Simulation summary

Within MACE-MPA-0 (machine-learned potential), CsO (cesium peroxide) in Immm is found to have a cell volume per atom of 28.4 Å^3/atom. Experiment gives it a volume of 26.11 Å³/atom (diffraction).
Within HSE06@PBE, the (010) surface of Ge₅Si in Imm2 (12.1 Å thick hydrogen-passivated film) is found to have a CBM depth below vacuum of 3.49 eV.
Within DFT-PBE, the (112̄0) surface of ordered Mg₀.₅Zn₀.₅S in R3m (3.9 Å thick layer) is found to have a calculated direct band gap of 3.180 eV.
Within HSE06@PBE, ordered Cd₀.₇₅Zn₀.₂₅Te in Amm2 is found to have a calculated largest gap near E_F of 1.361 eV and a calculated HOMO-LUMO gap of 1.361 eV.